DFT results

CuFe in P-6m2, -2% biaxial strain in the (10-10) plane
functional: EAM (force field)
volume: 12 Å³/atom

Co2NiSi6 in P-3m1, at 8 GPa
functional: DFT-PBEsol
change in volume: -3.814 %

Sc2MgO4 in R3m
functional: DFT-PBEsol
formation energy: -3.3 eV/atom

Ge1 Ni1 Pd1 Si1 in Pm, +1.6% uniaxial strain along [100]
functional: DFT-PBEsol
lattice constant a: 5.547 Å
lattice constant b: 3.354 Å
lattice constant c: 5.939 Å
density: 7.992 g/cm³
mean distance to the nearest neighbour: 2.358 Å
shortest distance from Ge to its first shell of neighbours: 2.391 Å

Ba1 O6 Sr1 Ti2 in Fm-3m, -3% biaxial strain in the (111) plane, other dimensions held
functional: CHGNet 0.3.0 (machine-learned potential)
energy relative to the unstrained cell: 29.95 meV/atom
mean in-plane stress, positive in tension: -13.68 GPa

Al2 La1 O6 Sc1 in P-3m1
functional: MACE-MPA-0 (machine-learned potential)
volume: 12 Å³/atom

C7 Ge1 Pb2 Si6 in P3m1, -3.6% biaxial strain in the (0001) plane, other dimensions held
functional: rVV10
calculated band gap: 0.0 eV

In3 Ru1 in P4<sub>2</sub>/mnm
functional: SCAN
remark: doubtful: it includes the strain energy of another functional's geometry
formation energy: -0.3 eV/atom

Al1 O3 Sc1 in Cm
functional: DFT-PBEsol
calculated band gap: 3.2 eV

Mn2 Ta1 in P6<sub>3</sub>/mmc, -0.8% biaxial strain in the (0001) plane
functional: DFT-PBEsol
lattice constant a: 4.709 Å
lattice constant c: 7.852 Å
density: 12.81 g/cm³
mean distance to the nearest neighbour: 2.464 Å
shortest distance from Mn to its first shell of neighbours: 2.281 Å
longest distance from Mn to its first shell of neighbours: 2.428 Å
experimental value: unstrained Mn2 Ta1 (P63/mmc): a = 4.806, c = 7.952 Å (diffraction)

Al1 As1 In1 Sb1 in P3m1, +1.5% biaxial strain in the (10-10) plane
functional: PBE+rVV10L
energy relative to the unstrained cell: 3.934 meV/atom
mean in-plane stress, positive in tension: 1.437 GPa

Ta1 Ti1 in R-3m
functional: DFT-PBEsol
density: 10.88 g/cm³
mean distance to the nearest neighbour: 2.910 Å
lattice constant a: 2.915 Å
lattice constant c: 14.24 Å
shortest distance from Ti to another atom: 2.910 Å